Computed values

We ran r2SCAN+rVV10 on CsMnBr$_3$ in P6$_3$/mmc and found that its spin moment of Mn is 4.46 μB. Experimentally, it has an ordered moment of 3.5 μB (CsNiCl3 type, for Mn, 4.5 K). When MnGeAs2 in I-42d (on the r2SCAN structure) is calculated with PBEsol with its own U and V, the spin moment of Mn is 4.35 μB. When cubic perovskite KMnF$_3$ in Pm$\bar{3}$m is calculated with rVV10, the spin moment of Mn is 4.09 μB. Experimentally, KMnF3 (Pm-3m) has an ordered moment of 5 μB (perovskite, for Mn). When alpha-MnS is calculated with r2SCAN+rVV10, the spin moment of Mn is 4.29 μB. Experiment gives it an ordered moment of 5 μB (α, for Mn, 4.2 K). We ran MS2 on BaMn$_2$As$_2$ in I4/mmm and found that its spin moment of Mn is 3.72 μB. Experimentally, it has an ordered moment of 3.88 μB (tetragonal ThCr2Si2-type, for Mn, 10 K, neutron powder diffraction). When perovskite TbMnO$_3$ is calculated with AM05 (remark: 4f moments left out), the spin moment of Mn is 2.96 μB. As measured, TbMnO3 (Pnma) has an ordered moment of 3.9 μB (single crystal, for Mn, 15 K, neutron diffraction). We ran r2SCANh on helvite (Be$_3$Mn$_4$Si$_3$O$_{12}$S) and found that its spin moment of Mn is 4.09 μB. We ran BEEF-vdW on SrMn$_2$As$_2$ in P$\bar{3}$m1 and found that its spin moment of Mn is 3.83 μB. Experiment gives it an ordered moment of 3.6 μB (trigonal CaAl2Si2-type, for Mn, neutron diffraction). When Mn2O3 in Pbca is calculated with PBE+U, the spin moment of Mn is 3.53 μB. In the lab, it shows an ordered moment of 3.3 μB (for Mn, 2 K, neutron powder diffraction). We ran r2SCAN+D3 on L12 Mn$_3$Ir in Pm$\bar{3}$m and found that its spin moment of Mn is 3.69 μB. In the lab, Mn3Ir (Pm-3m) shows an ordered moment of 2.6 μB (L12 (AuCu3 type), for Mn). When ScMn$_2$ Laves phase is calculated with rev-vdW-DF2, the spin moment of Mn is 1.30 μB. When Ni2In-type MnPtGa is calculated with revPBE, the spin moment of Mn is 3.76 μB.